DFT results

orthorhombic Sr₂InBi₅ (space group Cmmm) by PBEsol -> volume per atom 30.4 Å³ per atom
hexagonal Sr₂Ag₂PSb (space group P-6m2), at 0.5 GPa by HSE12 -> volume per atom 25.9 Å³ per atom
orthorhombic Co₅Al₆ (space group Immm), -0.8% uniaxial deformation along [100] by HSE12s -> volume per atom 11.8 Å³ per atom
hexagonal CrV₂WN₄ (space group P-6m2), +1.5% uniaxial deformation along [0001] by PBEsol -> volume per atom 8.8 Å³ per atom
orthorhombic In₃Ga₂P₃Sb₂ (space group Imm2) by r²SCAN -> volume per atom 26.8 Å³ per atom
eta-AuSn₄ (space group Ccce), +2.4% uniaxial deformation along [100] by SevenNet-l3i5 (machine-learned potential) -> volume per atom 26.5 Å³ per atom [experiment: unstrained AuSn4 (Aea2): volume 24.84 Å³/atom (diffraction)]
tetragonal FePt₂Ni (space group P4/mmm), (001) plane strained biaxially by +0.75% by EAM (force field) -> volume per atom 12.7 Å³ per atom
Na5NpO6 (space group C2/m), +1.5% biaxial strain in the (100) plane by PET-OMat-S+D3(BJ) (machine-learned potential) -> volume per atom 13.0 Å³ per atom [experiment: unstrained Na5NpO6 (C2/m): volume 13.07 Å³/atom (298 K, diffraction)]